Computed values

Crystal  Space group  System  Functional  Calculated band gap Eg [eV]  measured
Ga3Al2P5  No. 44  -  HSEsol  2.2  -
YbHg  Pm-3m  (110) surface, 15.6 Å film  DFT-HSE06  0.0  -
HfTiCu3  P4/nmm  (100) surface, 6.3 Å film  DFT-PBEsol  0.0  -
rock-salt AgCl  Fm-3m  (001) surface, 13.6 Å film  PBE0@PBE  3.2  bulk AgCl (Fm-3m): band gap = 3.2 eV (indirect)
Sr5Nb4O15  No. 164  -  r2SCANh  4.0  Sr5Nb4O15 (P-3c1): optical gap = 4.04 eV (at an unstated temperature, from the onset of diffuse reflectance, on a powder)
In2SnSe (110) surface  No. 122  4.5 Å film  DFT (LDA)  1.0  -
Rh3In4  No. 166  -  DFT-r2SCAN  0.0  -
Rb2CuAuCl2Br4 (100) surface  No. 139  11.1 Å film  HISS  1.4  -